Computed values

Calculations on lacunar spinel GaSe<sub>8</sub>V<sub>4</sub> (space group No. 216) with DFT-r2SCAN yield a magnetization M of 0.38 μ_B/atom. In the lab, GaSe8V4 (rhombohedral distorted lacunar spinel, R3m) shows a saturation moment per atom of 0.06538 μB (1.8 K, SQUID magnetometry).
With vdW-DF-cx, we obtain for LaNi12B6 (space group Cmc21) a magnetization M of 0.00 μ_B/atom.
With DFT-HSE06, we obtain for Heusler GeMnRh<sub>2</sub> (space group No. 225) a magnetization M of 1.26 μ_B/atom. Experimentally, it has a saturation moment per atom of 1.07 μB (L2_1).
Calculations on inverse spinel NiFe2O4 (space group Imma) with revPBE yield a magnetization M of 0.29 μ_B/atom. Experimentally, NiFe2O4 (inverse spinel, Fd-3m) has a saturation moment per atom of 0.329 μB (0 K).
With optB86b-vdW, we obtain for Ni3Sn-type InSc<sub>3</sub> a magnetization M of 0.35 μ_B/atom. Experiment gives InSc3 (P63/mmc) a saturation moment per atom of 0.05 μB.
Calculations on cubic NV with revPBE+D3 yield a magnetization M of 0.00 μ_B/atom.
With DFT (LDA), we obtain for C15 LaRu<sub>2</sub> a magnetization M of 0.00 μ_B/atom.
Calculations on CeMoO4Cl (space group Pc) with SCAN yield a magnetization M of 0.14 μ_B/atom.
With r2SCAN+D4, we obtain for tetragonal FeTe (space group No. 129) (remark: in its own antiferromagnetic order) a magnetization M of 0.00 μ_B/atom.
Calculations on bcc Fe (space group Im-3m) with B3LYP yield a magnetization M of 2.76 μ_B/atom. When Fe (Im-3m) is measured, the saturation moment per atom is 2.2 μB (bcc).
Calculations on C16 NiZr<sub>2</sub> with revPBE+D3 yield a magnetization M of 0.00 μ_B/atom.
Calculations on hexagonal GePd<sub>2</sub> with r2SCAN0 yield a magnetization M of 0.00 μ_B/atom.
Calculations on C15 ZrFe2 (space group Fd-3m) with revPBE+D3 yield a magnetization M of 0.99 μ_B/atom. In the lab, ZrFe2 (Fd-3m) shows a saturation moment per atom of 1.07 μB (C15, 4.2 K).
With revPBE, we obtain for GeMnRu<sub>2</sub> (space group No. 225) (remark: in its own antiferromagnetic order) a magnetization M of 0.00 μ_B/atom.
Calculations on Mn<sub>2</sub>Ti Laves phase with r2SCAN+D3 (remark: in its own antiferromagnetic order) yield a magnetization M of 0.00 μ_B/atom.
Calculations on hedenbergite (CaFeO<sub>6</sub>Si<sub>2</sub>) with vdW-DF-cx (remark: in its own antiferromagnetic order) yield a magnetization M of 0.00 μ_B/atom.
Calculations on Ba<sub>3</sub>Gd<sub>2</sub>P<sub>4</sub>S<sub>16</sub> (space group No. 60) with DFT-PBEsol (remark: in its own antiferromagnetic order) yield a magnetization M of 0.00 μ_B/atom.
With PBE0, we obtain for millerite (NiS) (space group No. 160) (remark: in its own antiferromagnetic order) a magnetization M of 0.00 μ_B/atom.
With BLYP, we obtain for Yb2Ni12P7 (space group P-6) a magnetization M of 0.00 μ_B/atom.
With optB88-vdW, we obtain for Nb (space group No. 229) a magnetization M of 0.00 μ_B/atom.
With r2SCANh, we obtain for D022 Pd<sub>3</sub>Ta (space group No. 139) a magnetization M of 0.00 μ_B/atom.
With revTPSS, we obtain for Cr (space group No. 229) (remark: in its own antiferromagnetic order) a magnetization M of 0.00 μ_B/atom.
Calculations on B<sub>6</sub>Gd (space group No. 221) with PBE+D3 (remark: in its own antiferromagnetic order) yield a magnetization M of 0.00 μ_B/atom.
With DFT-PBE, we obtain for IrSi<sub>3</sub> (space group No. 186) a magnetization M of 0.00 μ_B/atom.